According to LAK, Hg(Te) (q = 0) (next to 1 Hg and 3 Mg) in HgMgTe₂ (space group R3m, No. 160) (28-atom cell, chemical potentials of the pure elements) (remark: doubtful: it includes the strain energy of another functional's geometry) has a formation energy of 2.08 eV.
At the r²SCAN level, AlInSr₆ (100) (space group I4/mmm, No. 139) (11.4 Å thick layer) shows a density of states within about 0.2 eV of the Fermi level of 0.907 states/eV per atom.
At the HSE06 level, F₃Li₂Rb (space group I4/mmm, No. 139) shows a volume of 12.4 Å³/atom.
According to HSE06, Ag(Pd) in PdTiZn₂ (space group F4̄3m, No. 216) (site fraction 1/8) has a density of states within about 0.4 eV of the Fermi level of 0.329 states/eV per atom.
At the HSE06 level, β-Sr2SiO4 (space group P21/c) shows a mean distance from Si to its 4 nearest neighbours of 1.634 Å.
According to HSE06, Al₆CoCu₂Rh (space group P3m1, No. 156) has a theoretical band gap of 0.00 eV.
According to HSE06, Au substituting for Pd in Fe2RhPd (space group P4/mmm) (1 in 8) has a density of states within about 0.4 eV of the Fermi level of 0.347 states/eV per atom, a net spin moment of the cell of 0.001 μB and a largest spin moment on one atom of 3.643 μB.
At the GW (G0W0 from r2SCAN) level, Fe substituting for Si (site 1 of 2) in B3Si (space group Imma) (1 in 8) (remark: doubtful) shows a theoretical widest gap near the Fermi level of 0.378 eV. In experiments on undoped B3Si (Imma), the band gap is 2.0 eV (diffuse reflectance).
At the TM level, MgIrZn2 (space group I-4m2) (remark: doubtful: it includes the strain energy of another functional's geometry) shows a formation energy of -0.23 eV/atom.
At the SevenNet-0 (machine-learned potential) level, CuLi₅O₄ (space group P1̄, No. 2) shows a volume of 9.3 Å³/atom.
According to DD-r2SCANH, C(Se) in zinc selenide (ZnSe) (6.25% C-doped) (remark: doubtful: the cells may be in different spin or electronic states, so their differences needn't come from the stated change) has a theoretical widest gap near the Fermi level of 2.311 eV, a net spin moment of the cell of 0.250 μB and a largest spin moment on one atom of 0.072 μB. When undoped ZnSe (sphalerite, F-43m) is measured, the band gap is 2.58 eV (at Γ).
According to GGA-PBEsol, AsBaGaRh₂ (100) (space group I4mm, No. 107) (4.2 Å thick layer) has a work function of 4.48 eV.